At the HSE06 hybrid DFT level, ZnSc<sub>2</sub>SeTe<sub>3</sub> [No. 1] shows an energy of formation of -1.1 eV/atom.

According to r2SCAN meta-GGA, ZnLaYAl [No. 216] has an electron-phonon coupling constant λ of 0.445 and an electrons' mean free path at 300 K of 4.998 nm.

At the vdW-DF-cx level, La5AgS8 [I-4] shows a calculated smallest direct gap of 1.944 eV.

Measurements on ZnTe (P63mc) find a band gap of 2.3 eV (nanostructure, micro-photoluminescence of single nanowires at room temperature). At the DD-r2SCANH level, wurtzite ZnTe [No. 186] ((10-10) in-plane biaxial strain of -1.2%) shows a calculated smallest direct gap of 2.623 eV.